First-principles data

PdNi$_2$ in No. 71, collinear AFM, moments changing sign from one (010) plane to the next by DFT-PBEsol -> maximum local spin moment 0.004 μ_B
MnPSe$_3$ in No. 148, +4.5% shear deformation between [11$\bar{2}$0] and [1$\bar{1}$00] by rev-vdW-DF2 -> maximum local spin moment 4.112 μ_B, E$_{strained}$ − E$_{unstrained}$ 4.025 meV per atom, σ$_{shear}$ 1.249 GPa; vs lab value: unstrained MnPSe3 (layered rhombohedral, R-3): ordered moment 4.666 μB (powder, for Mn, 15 K, neutron magnetic PDF)
beta-MnO$_2$ by DFT (LDA) (remark: not the ground state) -> maximum local spin moment 2.877 μ_B; vs lab value: ordered moment 2.34 μB (rutile, for Mn, neutron scattering)
Mn$_5$Al$_2$B$_2$C in No. 166 by DFT-PBE -> maximum local spin moment 1.940 μ_B
wolframite NiWO$_4$, (100) plane strained biaxially by -2% by DFT-PBE -> maximum local spin moment 1.542 μ_B; vs lab value: NiWO4 (P2/c): ordered moment 2.25 μB (for Ni, by neutron diffraction, on a single crystal)
NiZn3Fe8O16 in Pmm2 by DFT (r2SCAN) -> maximum local spin moment 4.110 μ_B
AgMnInF$_6$ in No. 150 by PBE+U -> maximum local spin moment 4.680 μ_B
La$_3$FeAl$_2$O$_9$ in No. 123, (110) plane strained biaxially by -1% by DFT-PBEsol (remark: doubtful) -> maximum local spin moment 2.054 μ_B
Ni$_4$SbB$_3$O$_{10}$ in No. 8 by DFT (r2SCAN) -> maximum local spin moment 1.700 μ_B
HfWTi$_2$O$_8$ in No. 115, +3% (110) biaxial strain, out-of-plane dimension fixed by DFT-PBEsol -> maximum local spin moment 0.499 μ_B
SrV4O11 in R-3m by PBE+U -> maximum local spin moment 0.000 μ_B
Mn$_2$FeAs$_2$O$_8$ in No. 14 by DFT (r2SCAN) -> maximum local spin moment 4.530 μ_B
Gd$_3$ReC$_7$ in No. 63 by PBE+U -> maximum local spin moment 6.880 μ_B
Na$_2$Co$_5$Ge$_4$O$_{14}$ in No. 2 by DFT (r2SCAN) -> maximum local spin moment 2.700 μ_B
perovskite KNiF$_3$ by vdW-DF-cx -> maximum local spin moment 1.543 μ_B; vs lab value: ordered moment 1.9 μB (perovskite, for Ni, neutron diffraction)
V$_9$Co$_3$InGa$_3$ in No. 6 by DFT-PBE -> maximum local spin moment 0.000 μ_B
spherocobaltite (CoCO$_3$) by DFT (LDA) (remark: not the ground state) -> maximum local spin moment 2.538 μ_B
TaCrCo in No. 38 by DFT-PBE -> maximum local spin moment 0.000 μ_B
Eu$_4$Rh$_7$Pb$_6$ in No. 229 by PBE+U -> maximum local spin moment 6.720 μ_B
InSbNi$_2$O$_6$ in No. 146 by DFT-PBEsol -> maximum local spin moment 1.379 μ_B; vs lab value: ordered moment 1.89 μB (for Ni, at 1.7 K, by neutron diffraction, on a powder)
Na$_2$InMnF$_8$ in No. 63 by DFT (r2SCAN) -> maximum local spin moment 3.740 μ_B
SrCoF$_4$ in No. 140 by DFT (r2SCAN) -> maximum local spin moment 2.760 μ_B
VSnS4 in P3m1, spins alternating (0001) planes by DFT (LDA) -> maximum local spin moment 1.054 μ_B
FeOF in No. 31, (001) plane strained biaxially by -1.2% by DFT (LDA) -> maximum local spin moment 3.792 μ_B; vs lab value: unstrained FeOF (tetragonal, P42/mnm): ordered moment 4.8 μB (for Fe, neutron diffraction)
EuBi$_2$O$_4$Br in No. 123, (001) plane strained biaxially by +2.4% by DFT-PBE -> maximum local spin moment 6.018 μ_B, E$_{strained}$ − E$_{unstrained}$ 12.04 meV per atom, mean biaxial stress (tension positive) 4.428 GPa
ZnMnSe2 in R3m, on the lattice of CdMnSe2 by PW91 -> maximum local spin moment 4.333 μ_B
CdMnTe$_2$ in No. 164 by PBE+SOC -> maximum local spin moment 4.232 μ_B
Zn$_3$Cu$_5$O$_8$ in No. 99 by PBE+D3(BJ) -> maximum local spin moment 0.132 μ_B
CrFeBr6, sheet, +1.6% biaxial strain in its plane by DFT-PBE (remark: not the ground state) -> maximum local spin moment 3.804 μ_B, E$_{strained}$ − E$_{unstrained}$ 2.587 meV per atom, mean in-plane stress (σ$_{xx}$ + σ$_{yy}$)/2 (negative in compression) 0.541 N/m
NaAlCrO4 in P213 by DFT (r2SCAN) -> maximum local spin moment 1.840 μ_B
CaMnS$_3$ in No. 186, in the unit cell of SrMnS$_3$ by DFT (r2SCAN) -> maximum local spin moment 3.057 μ_B
Mn$_2$SiO$_4$ in No. 227, in the unit cell of Co$_2$SiO$_4$ by AM05 -> maximum local spin moment 4.150 μ_B; vs lab value: unstrained Mn2SiO4 (orthorhombic, Pnma): ordered moment 5 μB (for Mn, 4.2 K)